DFT results

Task: estimate the PBEsol result for the (1 0 0) face of HInO2 (Pmn2_1) (9.9 Å thick layer).
Answer: valence band maximum below the vacuum level 6.5 eV

Q: What does HSE06 give for C4Si (R-3m)?
A: The calculated smallest direct gap is 3.964 eV.

Q: What does vdW-DF2 give for a Fe-on-Ga substitution (site 6 of 8) in ordered GaSe0.75S0.25 (P3m1) (1/24 substitution)?
A: The net spin magnetisation per cell is 3.002 μB and the largest on-site spin moment is 2.790 μB.

Q: What does PBE give for a neutral vacancy on the Se sublattice (site 1 of 3) in ordered MgTe0.25Se0.75 (R3m) (-3% biaxial epitaxial strain on (0001) (ordered-phase indexing), 32-atom simulation cell)?
A: The average outward displacement of the defect's nearest neighbors is -0.239 Å and the maximum host-atom displacement is 0.419 Å.

Q: What does LDA give for the (11-20) face of CSZr2 MAX phase (5.1 Å thick layer)?
A: The work function φ is 3.8 eV.

Task: estimate the PBE+D3(BJ) result for a Sb-on-S substitution in HfSSe3Ta (Cm) (16.7% Sb-doped).
Answer: cell parameter a 13.59 Å, b-axis lattice constant 3.545 Å, unit cell dimension c 6.148 Å, average distance from the dopant site to its 3 nearest neighbors 2.827 Å and per-atom volume change ΔV/V0 1.052 %

Q: What does SevenNet-0 (machine-learned potential) give for a neutral vacancy on the Zn sublattice in ordered Mg0.8Zn0.2O (R-3m) (40-atom cell, μi = μi(pure element))?
A: The energy of formation is 4.4 eV.

Q: What does PBE give for a two-dimensional crystal of PtS2Se2Sn?
A: The calculated bandgap energy is 0.8 eV.

Task: estimate the r2SCAN result for a (001) thin film of AuGa (ca. 9 Å thick, outermost gallium exchanged for indium) (remark: doubtful).
Answer: work function φ 4.2 eV

Q: What does LDA give for a neutral O vacancy (next to 1 Si) in Hf2GeSiO8 (I-4) (24-atom cell, from the pure elements) (remark: doubtful: it includes the strain energy of another functional's geometry)?
A: The energy of formation is 6.7 eV.

Task: estimate the PET-OMat-S (machine-learned potential) result for ScNbC2 (R-3m).
Answer: polycrystalline shear modulus in the Voigt-Reuss-Hill approximation 161.0 GPa, Young's modulus (Voigt–Reuss–Hill average) 388.5 GPa, second-order elastic constant C11 440.5 GPa, second-order elastic constant C12 107.7 GPa, second-order elastic constant C13 121.2 GPa and second-order elastic constant C33 405.1 GPa

Task: estimate the PBE result for NaO3 (I4/mcm) (remark: doubtful).
Answer: DOS near EF (about ±0.4 eV) 0.555 states/eV per atom

Task: estimate the PBEsol result for CoCu (P6_3/mmc).
Answer: cell parameter a 2.455 Å, unit cell dimension c 8.309 Å, density 9.379 g/cm3, average nearest-neighbor distance 2.455 Å and shortest interatomic distance 2.455 Å

Task: estimate the PET-OMAD-S (machine-learned potential) result for rock salt HfN.
Answer: vL (polycrystal) 5.822 km/s, S-wave velocity of the polycrystalline material 3.369 km/s and Debye characteristic temperature from elastic data 495.1 K
In experiments on HfN (Fm-3m), the Debye temperature is 291 K (NaCl type, 298 K, diffraction, X-ray Debye-Waller factors).

Task: estimate the r2SCAN result for the (1 1 0) face of B3 AlSb (15.4 Å thick layer).
Answer: valence band maximum below the vacuum level 5.1 eV
Experimentally, it has an ionisation energy of 5.22 eV ((110) face).

Q: What does PBEsol give for a neutral vacancy on the Te sublattice (next to 1 Mg and 3 Zn) in MgTe3Zn2 (P3m1) (24-atom cell, μi = μi(pure element))?
A: The energy of formation is 3.2 eV.

Q: What does PBEsol give for the (11-20) face of ordered In0.5Ga0.25Al0.25P (P3m1) (8.1 Å thick layer)?
A: The CBM depth below vacuum is 3.7 eV.

Task: estimate the PBE result for δ-Al3Pd2.
Answer: DOS near EF (about ±0.4 eV) 0.241 states/eV per atom

Q: What does PBEsol give for the (010) surface of HfO2 (P21212) (7.7 Å film)?
A: The surface formation energy is 2.8 J/m².

Q: What does HSE06 give for the (110) surface of monoclinic NaOH (P21/m) (9.4 Å film)?
A: The calculated smallest direct gap is 4.294 eV.

Task: estimate the PBE+D3(BJ) result for a Si-on-Sb substitution in Bi2Sb2SnTe7 (P-3m1) (16.7% Si-doped) (remark: doubtful).
Answer: net spin magnetisation per cell 0.392 μB and largest on-site spin moment 0.023 μB

Task: estimate the r2SCAN result for ReW2MoO12 (P4mm).
Answer: calculated bandgap energy 0.0 eV

Q: What does RPBE give for the (11-20) surface of AlB2 (P6/mmm) (12.0 Å film) (remark: doubtful: it includes the strain energy of another functional's geometry)?
A: The surface formation energy is 1.8 J/m².

Q: What does PBEsol give for the (11-20) face of GaLiS2 (P3m1) (7.6 Å thick layer)?
A: The average nearest-neighbor distance is 2.252 Å, the slab thickness between the outermost nuclei is 6.622 Å and the shortest interatomic distance is 2.141 Å.